DFT results

## cubic AgCuPt [F-43m]
revPBE results
calculated band-gap energy: 0.0 eV

## pyrite-type platinum diarsenide
LDA results
calculated band-gap energy: 0.2 eV
lab value: band gap 0.5 eV (ceramic, thermal gap, approximate, resistivity vs temperature)

## rock-salt sodium fluoride [Fm-3m], -3% uniaxial strain along [110]
r²SCAN+D4 results
calculated band-gap energy: 7.4 eV
lab value: unstrained NaF (Fm-3m): band gap 11.5 eV

## rhombohedral AlBNAs [R3m], -1% biaxial strain in the (0001) plane
revPBE results
calculated band-gap energy: 0.3 eV

## KMgAs [P4/nmm]
LDA (VWN) results
calculated band-gap energy: 1.1 eV

## LiH [Fm-3m]
LDA results
calculated band-gap energy: 2.6 eV

## BAl2As3 [I-4m2]
PBE+D3(BJ) results
calculated band-gap energy: 0.8 eV

## matlockite-type CaFCl, at 6 GPa
GW (G0W0@PBEsol) results
calculated band-gap energy: 8.6 eV

## rutile magnesium difluoride [P42/mnm], +1% uniaxial strain along [001]
HSE06 results
calculated band-gap energy: 9.3 eV
lab value: unstrained MgF2 (P42/mnm): band gap 12.2 eV

## B3 aluminium arsenide, +4.5% uniaxial strain along [001]
LAK results
calculated band-gap energy: 2.0 eV
lab value: unstrained AlAs (zincblende, F-43m): band gap 2.15 eV (298 K)

## B1 magnesium monosulfide, +2% uniaxial strain along [001]
GW (G0W0@PBE) results
calculated band-gap energy: 4.1 eV

## MgO [Fm-3m], -1.2% biaxial strain in the (111) plane
HSE06 results
calculated band-gap energy: 6.6 eV
lab value: unstrained MgO (Fm-3m): band gap 7.77 eV

## wurtzite gallium monoarsenide
PBE results
calculated band-gap energy: 0.5 eV
lab value: GaAs (cubic, F-43m): band gap 1.35 eV

## cooperite (platinous sulfide), +3% uniaxial strain along [001]
GW (G0W0@PBE) results
calculated band-gap energy: 0.9 eV
lab value: unstrained PtS (tetragonal, B17, P42/mmc): optical gap 0.8 eV (polycrystal)

## zinc-blende aluminum monophosphide
GW (G0W0@PBE) results
calculated band-gap energy: 2.3 eV
lab value: band gap 2.45 eV (zincblende, 298 K, indirect)

## ZB indium monophosphide
PBE results
calculated band-gap energy: 0.5 eV
lab value: band gap 1.34 eV (zincblende, 300 K)

## hexagonal trisodium antimonide, +2% biaxial strain in the (0001) plane
rSCAN results
calculated band-gap energy: 0.8 eV
lab value: unstrained Na3Sb (α, P63/mmc): band gap 1.1 eV

## zinc-blende ZnS [F-43m], +0.5% uniaxial strain along [111]
GW (G0W0@PBE) results
calculated band-gap energy: 3.3 eV
lab value: unstrained ZnS (β, F-43m): band gap 3.66 eV

## cubic Li3As (trilithium arsenide) [Fm-3m]
HSE06@PBE results
calculated band-gap energy: 1.8 eV

## AuCu3-type Pd3Lu
r2SCAN results
calculated band-gap energy: 0.0 eV
lab value: band gap 0 eV (a metal, no gap)

## cubic TiRhSb [F-43m], on the lattice of TiCoSb
HSE06 results
calculated band-gap energy: 1.6 eV

## 3C-carborundum [F-43m]
HSE06@PBE results
calculated band-gap energy: 2.3 eV
lab value: band gap 2.39 eV (3C)

## B3 beryllium selenide
HSE06@PBE results
calculated band-gap energy: 3.4 eV
lab value: band gap 4.3 eV (adamantine, 300 K)

## trigonal InGaN2 [P3m1]
GLLB-SC results
calculated band-gap energy: 1.1 eV
lab value: In0.5Ga0.5N (alloy, wurtzite, P63mc): band gap 1.75 eV (film, 295 K, optical absorption)